{"formula": "Ba2LaNbO6", "sg": "C2/m", "case": "-1% uniaxial strain along [010]", "xc": "PBEsol", "calculated band gap [eV]": 3.1}
{"formula": "rhombohedral bismuth(III) selenide", "case": "[0001] axis strained uniaxially by -1.5%", "xc": "r2SCAN", "calculated band gap [eV]": 0.5, "measured": "unstrained Bi2Se3 (tetradymite, R-3m): band gap 0.27 eV (298 K)"}
{"formula": "chalcopyrite magnesium silicon phosphide", "case": "sheared by +2.25% between the [100] and [001] axes", "xc": "HSE06", "calculated band gap [eV]": 2.0, "measured": "unstrained MgSiP2 (chalcopyrite, I-42d): band gap 2.34 eV (UV-vis-NIR transmittance)"}
{"formula": "tetragonal InAgPt₂", "sg": "P4/mmm", "xc": "PBEsol", "calculated band gap [eV]": 0.0}
{"formula": "monoclinic SnCaSe₂", "sg": "C2/m", "xc": "HSE06", "calculated band gap [eV]": 0.0}
{"formula": "Rb3NaLiI5", "sg": "Imm2", "xc": "HISS", "calculated band gap [eV]": 4.9}
{"formula": "h-boron nitride", "case": "2 GPa", "xc": "r2SCAN+rVV10", "calculated band gap [eV]": 4.7, "measured": "BN (hexagonal, P63/mmc) at ambient pressure: band gap 6.4 eV (approximate)"}
{"formula": "tetragonal Ti₂Ta₂GeSi", "sg": "P4mm", "xc": "HSEsol", "calculated band gap [eV]": 0.0}
{"formula": "Zr3Nb3SiAs2", "sg": "P-62m", "xc": "HSE06", "calculated band gap [eV]": 0.0}
{"formula": "CaCu2SiS4", "sg": "I-42m", "case": "+1.6% uniaxial strain along [100]", "xc": "optPBE-vdW", "calculated band gap [eV]": 1.7}
{"formula": "In3AuAs4", "sg": "I-42m", "xc": "rev-vdW-DF2", "calculated band gap [eV]": 0.0}
{"formula": "tetragonal NiRuSi₂", "sg": "P4mm", "xc": "HSEsol", "calculated band gap [eV]": 0.0}
{"formula": "orthorhombic InCu₂", "sg": "Cmcm", "case": "2 GPa", "xc": "WC", "calculated band gap [eV]": 0.0}
{"formula": "rhombohedral SnLa₂MgO₆", "sg": "R3̄", "case": "[0001] axis strained uniaxially by +2.4%", "xc": "r2SCAN+D3(BJ)-ATM", "calculated band gap [eV]": 5.0}
{"formula": "calcium ferrite-type strontium indate", "case": "+1.6% equibiaxial strain in (001)", "xc": "r2SCAN+D3(BJ)", "calculated band gap [eV]": 2.4, "measured": "unstrained SrIn2O4 (tunnel structure, Pnma): band gap 3.6 eV"}
{"formula": "tetragonal Hg₂CdMgTe₄", "sg": "P4̄2m", "xc": "revTPSS", "calculated band gap [eV]": 0.5}
{"formula": "cubic aluminum tantalate", "sg": "F4̄3m", "case": "at the lattice parameters of AlVO₄", "xc": "HSE06", "calculated band gap [eV]": 6.6}
{"formula": "monoclinic In₄GaAsN₄", "sg": "Cm", "xc": "PBEsol", "calculated band gap [eV]": 0.0}
{"formula": "3R-silver indium oxide", "case": "[11̄00] axis strained uniaxially by -1.2%", "xc": "optB86b-vdW", "calculated band gap [eV]": 0.3, "measured": "unstrained AgInO2 (α, delafossite, R-3m): band gap 1.92 eV"}
{"formula": "tetragonal VTiC₂", "sg": "P4/mmm", "xc": "HSE06", "calculated band gap [eV]": 0.0}
{"formula": "hexagonal HgZnAg₈Ba₂", "sg": "P6̄m2", "xc": "BLYP", "calculated band gap [eV]": 0.0}
{"formula": "rhombohedral GaBiO₃", "sg": "R3c", "xc": "HSE06", "calculated band gap [eV]": 4.3}
{"formula": "triclinic AlTlHgSeTe₃", "sg": "P1", "xc": "DD-RSH-CAM", "calculated band gap [eV]": 1.2}
{"formula": "monoclinic Al₄SiGe₃P₄", "sg": "Cm", "case": "+1% equibiaxial strain in (001)", "xc": "PBEsol+D3", "calculated band gap [eV]": 0.5}